Calculations on NaNb₃O₆ (space group Immm) with PBEsol, Reuss's bound at 300 K yield a bulk modulus in the Reuss approximation at 300 K calculated with the PBEsol functional of 154.7 GPa.

Calculations on NaHoO₂ (space group R3̄m) with PBEsol, Reuss's bound at 300 K yield a bulk modulus in the Reuss approximation at 300 K calculated with the PBEsol functional of 80 GPa.

With PBEsol, Reuss's bound at 300 K, we obtain for AgScTi₂Te₆ (space group P3̄1m) a bulk modulus in the Reuss approximation at 300 K calculated with the PBEsol functional of 41 GPa.

Calculations on orthorhombic CaHfO3 (space group Pnma) with PBEsol, Reuss's bound at 300 K yield a bulk modulus in the Reuss approximation at 300 K calculated with the PBEsol functional of 159 GPa.

With PBEsol, Reuss's bound at 300 K, we obtain for NaB₃O₅ (space group Cc) a bulk modulus in the Reuss approximation at 300 K calculated with the PBEsol functional of 18 GPa.

With PBEsol, Reuss's bound at 300 K, we obtain for Na₃AgO₂ (space group Ibam) a bulk modulus in the Reuss approximation at 300 K calculated with the PBEsol functional of 49 GPa.

Calculations on RbNaBe2F6 (space group P21) with PBEsol, Reuss's bound at 300 K yield a bulk modulus in the Reuss approximation at 300 K calculated with the PBEsol functional of 22 GPa.

Calculations on LiCo(CO₃)₂ (space group P3̄1c) with PBEsol, Reuss's bound at 300 K yield a bulk modulus in the Reuss approximation at 300 K calculated with the PBEsol functional of 70 GPa.

Calculations on LiCuS (space group P4/nmm) with PBEsol, Reuss's bound at 300 K yield a bulk modulus in the Reuss approximation at 300 K calculated with the PBEsol functional of 59.9 GPa.

With PBEsol, Reuss's bound at 300 K, we obtain for La₈Ni₄Al₄I₃ (space group P6̄m2) a bulk modulus in the Reuss approximation at 300 K calculated with the PBEsol functional of 33 GPa.

Calculations on Th₂Pd₂Sn (space group P4/mbm) with PBEsol, Reuss's bound at 300 K yield a bulk modulus in the Reuss approximation at 300 K calculated with the PBEsol functional of 111.8 GPa.

Calculations on SrHfSiO₅ (space group C2/c) with PBEsol, Reuss's bound at 300 K yield a bulk modulus in the Reuss approximation at 300 K calculated with the PBEsol functional of 110 GPa.

Calculations on KLiMg2H6 (space group P-31m) with PBEsol, Reuss's bound at 300 K yield a bulk modulus in the Reuss approximation at 300 K calculated with the PBEsol functional of 19 GPa.

With PBEsol, Reuss's bound at 300 K, we obtain for SiO2 (space group I-42d) a bulk modulus in the Reuss approximation at 300 K calculated with the PBEsol functional of 186 GPa. Experimentally, SiO2 (rutile type, P42/mnm) has a bulk modulus of 313 GPa (single crystal, single-crystal XRD compression).

With PBEsol, Reuss's bound at 300 K, we obtain for ScRe₃OsSi₂ (space group Amm2) a bulk modulus in the Reuss approximation at 300 K calculated with the PBEsol functional of 256.4 GPa.

Calculations on CsRbGeF₆ (space group P3m1) with PBEsol, Reuss's bound at 300 K yield a bulk modulus in the Reuss approximation at 300 K calculated with the PBEsol functional of 8.8 GPa.

With PBEsol, Reuss's bound at 300 K, we obtain for beta-SbO₂ (space group C2/c) a bulk modulus in the Reuss approximation at 300 K calculated with the PBEsol functional of 75 GPa. As measured, it has a bulk modulus of 105 GPa (powder, 296 K, synchrotron XRD in a diamond anvil cell).

Calculations on Co2BeSi (space group Fm-3m) with PBEsol, Reuss's bound at 300 K yield a bulk modulus in the Reuss approximation at 300 K calculated with the PBEsol functional of 235 GPa.

Calculations on dolomite-type SrSn(BO₃)₂ with PBEsol, Reuss's bound at 300 K yield a bulk modulus in the Reuss approximation at 300 K calculated with the PBEsol functional of 103 GPa.

Calculations on LiLuO₂ (space group Pnma) with PBEsol, Reuss's bound at 300 K yield a bulk modulus in the Reuss approximation at 300 K calculated with the PBEsol functional of 126 GPa.

Calculations on LiSrSF (space group P4/nmm) with PBEsol, Reuss's bound at 300 K yield a bulk modulus in the Reuss approximation at 300 K calculated with the PBEsol functional of 50 GPa.

With PBEsol, Reuss's bound at 300 K, we obtain for Tl₂HgSnTe₄ (space group I4̄2m) a bulk modulus in the Reuss approximation at 300 K calculated with the PBEsol functional of 22.5 GPa.

With PBEsol, Reuss's bound at 300 K, we obtain for Lu₂CdSnO₆ (space group R3) a bulk modulus in the Reuss approximation at 300 K calculated with the PBEsol functional of 152.8 GPa.

With PBEsol, Reuss's bound at 300 K, we obtain for PbMgO3 (space group R3c) a bulk modulus in the Reuss approximation at 300 K calculated with the PBEsol functional of 120.4 GPa.